Calculated properties

Calculations on GaAl4BAs6 (space group Cm) with r2SCANh+SOC yield a V/N of 21.1 Å^3/atom.
Calculations on Rh2Cu3 (space group I4/mmm) (at 4 gigapascals) with DFT (r2SCAN) (remark: without LO-TO splitting) yield a top zone-centre optical mode of 258 cm-1.
With hybrid DFT (HSE06), we obtain for Sr2ScLaIr (space group P4/mmm) a V/N of 38.1 Å^3/atom.
With DFT (r2SCAN), we obtain for Rb2SrCd2S4 (space group C2/m) ((001) plane strained biaxially by +1%) a lowest q = 0 optical phonon frequency ν_opt (minus sign if imaginary) of 44.65 cm-1, a mean clamped-ion dielectric constant of 4.042 and an orientationally averaged refractive index in the long-wavelength limit of 2.010.
Calculations on Mg2Ni3As (space group R-3m) with MACE-MPA-0 (machine-learned potential) yield a VRH shear modulus G of 53.46 GPa, an E_Hill of 138.3 GPa, an elastic constant C11 of 180.2 GPa, an elastic constant C12 of 67.99 GPa, an elastic constant C13 of 70.62 GPa and an elastic constant C33 of 235.3 GPa.
Calculations on BaSrSc2Se6 (space group Cm) with MACE-MPA-0+D3(BJ) (machine-learned potential) yield a V/N of 28.1 Å^3/atom.
Calculations on paramontroseite VO2 (space group Pnma) (+2.4% biaxial strain in the (010) plane, other dimensions held) with DFT (PBEsol) yield a net magnetic moment μ of 0.33 μ_B/atom.
Calculations on BaNiF6 (space group R-3m) with r2SCAN+rVV10 yield an enthalpy of formation of -2.82 eV per atom.
With PET-OMat-S (machine-learned potential), we obtain for MoPdGa (space group P-6m2) an enthalpy of formation of -0.07 eV per atom.
With EV93, we obtain for B2PAs (space group I-42d) (-1.5% strain applied along the [110] axis) a calculated energy gap of 1.29 eV.
Calculations on AuAl6Si2 (space group P-62m) with DFT (r2SCAN) (remark: doubtful) yield a near-Fermi-level density of states (DOS, window half-width ≈ 0.2 eV) of 0.325 states/eV per atom.
Calculations on SrAg6F8 (space group R-3) (+3% strain applied along the [1-100] axis) with DFT (PBEsol) (remark: doubtful) yield a static dielectric constant κ of 12.5.
With DFT (r2SCAN), we obtain for CsAcTeSe (space group R3m) (+0.5% uniaxial strain along [11-20]) a lowest q = 0 optical phonon frequency ν_opt (minus sign if imaginary) of 45.69 cm-1, a mean clamped-ion dielectric constant of 4.769 and an orientationally averaged refractive index in the long-wavelength limit of 2.184.
With DFT (PBEsol), we obtain for La3GaO (space group Pm-3m) a bulk modulus K of 75 GPa.
Calculations on HfRuRhGa (space group F-43m) (+4.5% biaxial (001) strain at constant perpendicular cell length) with hybrid DFT (HSE06) (remark: without LO-TO splitting) yield a top zone-centre optical mode of 203 cm-1.
Calculations on CoCN2 (space group P63/mmc) ((0001) plane strained biaxially by -1%) with DFT (PBEsol) (remark: without LO-TO splitting) yield a top zone-centre optical mode of 1934 cm-1.
With HSE12s, we obtain for FrRbSe2S2 (space group C2/m) (remark: doubtful: it includes the strain energy of another functional's geometry) an alloy formation enthalpy from the C2/m parent compounds FrRbSe4 and FrRbS4 of 25.55 meV per atom.
Calculations on HfSeTe (space group P3m1) (at 4.5 gigapascals) with optB88-vdW yield a calculated energy gap of 0.00 eV.
With PBEsol+DMFT, we obtain for MoB3 (space group R-3m) (+0.8% biaxial strain in the (0001) plane) a maximum long-time d-shell magnetic moment in the paramagnetic phase of 0.035 μB, a largest instantaneous d-electron local moment of 1.714 μB and an effective mass enhancement of 1.045.
With DFT (PBEsol), we obtain for Ca3AlGa2Si2TaO14 (space group C2) a VRH shear modulus G of 38.74 GPa, an E_Hill of 103.8 GPa, a maximum phonon frequency at Γ (simulation cell) of 974.8 cm-1, an alloy formation enthalpy from the P321 parent compounds Ca3Ga3Si2TaO14 and Ca3Al3Si2TaO14 of 0.383 meV per atom, a VRH Poisson's ratio of 0.340 and a polycrystalline longitudinal elastic wave velocity v_l of 5.977 km s⁻¹.
With HSEsol, we obtain for MgLaCu2P2 (space group P-3m1) (remark: without LO-TO splitting) a top zone-centre optical mode of 316 cm-1.
With DFT-LDA, we obtain for Ba2Sc2O5 (space group P4/mmm) (at 6 GPa) a lowest q = 0 optical phonon frequency ν_opt (minus sign if imaginary) of 94.20 cm-1.
With DFT (r2SCAN), we obtain for GeBiO2I (space group I4mm) an E_onset (α = 10 μm⁻¹) of 3.205 eV, a reflectance at 589 nm of 23.30 %, a n at 589 nm of 2.866, an extinction coefficient k at 589 nm of 0.000, a n at 193 nm of 1.747 and an extinction coefficient k at 193 nm of 1.767.
With TM, we obtain for MnNbAl (space group P63/mmc) an enthalpy of formation of -0.20 eV per atom.
With PET-OMAD-S (machine-learned potential), we obtain for MgNbGa2 (space group P4/mmm) (lattice fixed to that of MgZrGa2) (remark: without LO-TO splitting) a top zone-centre optical mode of 273 cm-1.
Calculations on MgTaPt2 (space group P4/mmm) with DFT (r2SCAN) yield a lattice parameter a of 2.877 Å, a lattice constant c of 7.647 Å, a density of 15.62 g cm⁻³, an average nearest-neighbor distance of 2.786 Å and an avg. distance from Ta to its 12 NNs of 2.829 Å.
Calculations on RhInBr6 (space group C2) with rVV10 yield an enthalpy of formation of -0.92 eV per atom.
With DFT (r2SCAN), we obtain for ZrTaSi (space group Fmmm) a density of 9.556 g cm⁻³, an average nearest-neighbor distance of 2.674 Å, a lattice parameter a of 5.177 Å, a unit-cell edge length b of 8.797 Å, a lattice constant c of 9.166 Å and a shortest distance between tantalum and a neighbouring atom of 2.686 Å.
Calculations on BaCaTi2O6 (space group R3) with hybrid DFT (HSE06) (remark: doubtful: it includes the strain energy of another functional's geometry) yield an alloy formation enthalpy from the R-3 parent compounds CaTiO3 and BaTiO3 of 9.407 meV per atom.
With PET-OMAD-S (machine-learned potential), we obtain for Ca4Ag (space group I4/m) (remark: without LO-TO splitting) a top zone-centre optical mode of 186 cm-1.
With hybrid DFT (HSE06), we obtain for RbK2Bi (space group Fm-3m) an enthalpy of formation of -0.42 eV per atom.
Calculations on zinc-blende HgTe ((001) plane strained biaxially by +2.4%) with Stillinger-Weber (force field) (remark: without LO-TO splitting) yield a top zone-centre optical mode of 168 cm-1. As measured, HgTe (zinc blende, F-43m) has a highest zone-centre phonon of 116 cm⁻¹ (film, 1.5 K, resonant Raman scattering).